DFT results

In experiments on LaCl3 (P63/m), the formation enthalpy is -1072.2 kJ/mol (298 K). We ran rev-vdW-DF2 on hexagonal lanthanum(III) chloride (No. 176) (remark: doubtful: it includes the strain energy of another functional's geometry) and found that its formation energy per atom is -2.66 eV/atom.
When MnFe$_3$Ge$_8$ (No. 21) is calculated with PET-OMat-S (machine-learned potential) (remark: without LO-TO splitting), the highest Γ-point phonon frequency is 302 cm-1.
When AlGa$_3$N$_2$P$_2$ (No. 156) ((0001) plane strained biaxially by +2.4%, remaining dimensions unchanged) is calculated with DFT (PBEsol), the electronic DOS g(E$_F$) is 0.103 states/eV per atom, the energy relative to the unstrained structure is 13.18 meV atom⁻¹ and the average in-plane stress (tensile positive) is 5.386 GPa.
When Al$_2$TeS (No. 69) is calculated with DFT (PBEsol), the volume is 23.6 A^3/atom.
We ran GW (G₀W₀@PBEsol) on ScCuTe2 (P3m1) and found that its theoretical direct band gap is 1.542 eV.
We ran DFT (PBE) on Ce2BiO2 (I4/mmm) and found that its electronic density of states near the Fermi level (within about 0.2 eV) is 2.116 states/eV per atom, its spin polarization around the Fermi energy is 91.34 % and its maximum site-projected spin moment is 0.512 μ_B.
Experiment gives Pd2In (Pnma) a formation enthalpy of -181.2 kJ/mol (powder, 320 K, liquid-tin solution calorimetry). We ran revTPSS on Pd$_2$In (No. 194) (remark: doubtful: it includes the strain energy of another functional's geometry) and found that its formation energy per atom is -0.51 eV/atom.
We ran DFT (PBE) on Hf$_2$NbSiO$_8$ (No. 35) (in the Hf$_2$TiSiO$_8$ lattice) (remark: doubtful) and found that its electronic density of states near the Fermi level (within about 0.4 eV) is 0.248 states/eV per atom.